Simulation summary

MnNaSb (P4/nmm), uniaxial strain ε = +1% along [110]
functional: CHGNet 0.3.0 (machine-learned potential)
cell volume per atom: 24.3 Å³ per atom

ZrSiO4 (Cmmm), at 3 GPa
functional: PET-OMAD-S (machine-learned potential)
cell volume per atom: 10.1 Å³ per atom
measured: ZrSiO4 (I41/amd) at ambient pressure: volume 10.94 Å³/atom (diffraction)

Al2AsSb (R3m)
functional: PET-OMat-S (machine-learned potential)
cell volume per atom: 26.8 Å³ per atom

InAlN2 (R-3m), uniaxial strain ε = +1.5% along [0001]
functional: LDA
energy relative to the unstrained structure: 3.126 meV atom⁻¹
uniaxial stress σ (positive in tension): 6.802 GPa

MoHfN2 (P3m1)
functional: MACE-MPA-0 (machine-learned potential)
ΔE_f: -0.83 eV/atom

Sn2HfBaO7 (Imma)
functional: r²SCAN
ρ: 7.519 g/cc
mean nearest-neighbour (NN) spacing: 2.101 Å
lattice parameter a: 7.179 Å
b-axis length: 7.530 Å
c-axis length: 10.87 Å
⟨d⟩ from the Sn site to its 6 NNs: 2.072 Å

ZrSeTe, 2D slab, uniaxial strain ε_yy = +1.6%, y in-plane and ⊥ shortest lattice vector
functional: rSCAN
work function Φ: 5.01 eV

AlNb2C MAX phase (P6_3/mmc)
functional: PBEsol
lattice parameter a: 3.090 Å
c-axis length: 13.84 Å
ρ: 6.525 g/cc
mean nearest-neighbour (NN) spacing: 2.340 Å
minimum first-shell coordination distance d_min of C: 2.168 Å
longest center-to-vertex distance in the C coordination polyhedron: 2.168 Å
measured: a = 3.107, c = 13.888 Å (X-ray diffraction), density 6.34 g/cm³ (polycrystal)